Simulation summary

Pd6P (#139) by r²SCAN -> volume per atom 15 Å^3/atom; vs experimental value: Pd6P (P21/c): volume 14.72 Å³/atom (diffraction)
PKU-5 (Al4B6O15) by DD-r2SCANH -> minimum direct energy gap less the fundamental gap with the dielectric-dependent hybrid DD-r²SCANH 0.19 eV
MgRu2Sb (#225), (110) face by RPBE -> ΔE_ads of undissociated N2 at the RPBE level -0.60 eV
LaAlN2 (I-42d), neutral N vacancy by r²SCAN -> ΔM_tot per vacancy 1 μB